Calculated properties

Formula	Symmetry	Case	lab value	Functional	Remark	Result
orthorhombic CaCdAsI	#25	external pressure of 1 GPa	-	DFT (LDA)	-	electron effective mass 0.21 electron masses
rhombohedral In2GaAl2As5	#160	-	-	DFT-PBEsol	-	computed band gap 0.17 eV
cubic perovskite sodium tantalate	-	external pressure of 16 GPa	NaTaO3 (perovskite, Pnma) at ambient pressure: band gap = 3.96 eV	GW (G0W0@PBEsol)	-	computed smallest direct gap 4.705 eV
rhombohedral W4SeS7	#160	-1% (0001) biaxial strain	-	GFN1-xTB (tight binding)	-	energy relative to the unstrained cell 2.594 meV/atom; mean in-plane stress, positive in tension -2.463 GPa
monoclinic Ag5In4Sn	#8	-2% (010) biaxial strain	-	PET-MAD-S 1.6 (machine-learned potential)	-	volume 21.2 Å³ per atom
monoclinic Ge6SSe3Te2	#6	-	-	DFT-PBEsol	-	mean distance from the Ge site to its 6 nearest neighbours 2.846 Å
hexagonal zinc telluride	#186	[0001] axis strained uniaxially by -3%	-	bond-order (force field)	-	energy relative to the unstrained cell 5.930 meV/atom; uniaxial stress, positive in tension -2.291 GPa
NiCu	Cmmm	-	-	WC	doubtful: it includes the strain energy of another functional's geometry	energy relative to the P4/mmm structure 16.49 meV/atom
rhombohedral GaAlAsSb	#160	-	-	GW (G0W0@PBE)	-	computed smallest direct gap 0.958 eV
orthorhombic CoAl2	#65	external pressure of 15 GPa	-	DFT-PBE	-	density of states within about 0.2 eV of the Fermi level 0.373 states/eV per atom
PbTiO2S	P4/mmm	-	-	rev-vdW-DF2	-	computed band gap 0.20 eV
AlB2-type MgB2	P6/mmm	-	volume = 9.68 Å³/atom (diffraction)	MACE-MPA-0 (machine-learned potential)	-	volume 9.5 Å³ per atom
orthorhombic BeBrCl	#46	-	-	PET-OMAD-S+D3(BJ) (machine-learned potential)	-	volume 22.7 Å³ per atom
GeSi3	P2/m	+1.6% biaxial strain in the (001) plane	-	PET-MAD-S 1.6 (machine-learned potential)	-	lowest optical phonon at the zone centre (negative if imaginary) 88.92 cm⁻¹
orthorhombic Nb2CrMnP2	#31	-	-	DFT-PBEsol	-	lattice constant a 3.501 Å; lattice constant b 6.183 Å; lattice constant c 7.221 Å; density 7.535 g/cm³; mean distance to the nearest neighbour 2.383 Å; shortest distance from Mn to its first shell of neighbours 2.290 Å
hexagonal BaLaZn2Ge2	#187	-	-	LAK	doubtful: it includes the strain energy of another functional's geometry	formation energy -0.62 eV per atom
monoclinic HfTiV2O8	#3	-	-	RPBE	-	computed band gap 0.00 eV
C15 Laves phase BaPd2	Fd-3m	-	-	PBE+rVV10L	doubtful	density of states within about 0.2 eV of the Fermi level 0.224 states/eV per atom
spinel sodium molybdate	-	[001] axis strained uniaxially by +0.5%	-	DFT-r2SCAN	-	energy relative to the unstrained cell 0.099 meV/atom; uniaxial stress, positive in tension 0.472 GPa
SnGe3	P-4m2	+1% biaxial strain in the (100) plane	-	PET-OMAD-S (machine-learned potential)	-	energy relative to the unstrained cell 1.641 meV/atom; mean in-plane stress, positive in tension 1.035 GPa
rhombohedral BiFeO3	R3c	+3.6% biaxial strain in the (0001) plane	unstrained BiFeO3 (R3c): density = 8.38 g/cm³ (bulk); unstrained BiFeO3 (rhombohedral R3c perovskite): a = 5.58, c = 13.9 Å (298 K, hexagonal axes)	DFT-PBEsol	-	lattice constant a 5.743 Å; lattice constant c 13.29 Å; density 8.206 g/cm³; mean distance to the nearest neighbour 2.031 Å; shortest distance from Fe to its first shell of neighbours 1.963 Å; longest distance from Fe to its first shell of neighbours 2.158 Å
rhombohedral CdPtF6	#166	-	-	PBE0@PBE	-	computed band gap 5.40 eV
Mo3ReS8	-	atomically thin sheet, both in-plane lattice constants changed by -1%	-	PET-OMat-S (machine-learned potential)	-	energy relative to the unstrained cell 2.874 meV/atom; mean in-plane stress, positive in tension -1.585 N/m
BaSnO2	P4mm	-	-	DFT-PBE	doubtful	lattice constant a 4.273 Å; lattice constant c 4.248 Å